Computed values

* NaMn$_{2}$O$_{4}$ (P2/m, monoclinic): r²SCAN+U V/N 12 A^3/atom
* LaIr4B4 (P42/n): r2SCAN V/N 13 A^3/atom [experiment: volume = 12.99 Å³/atom (diffraction)]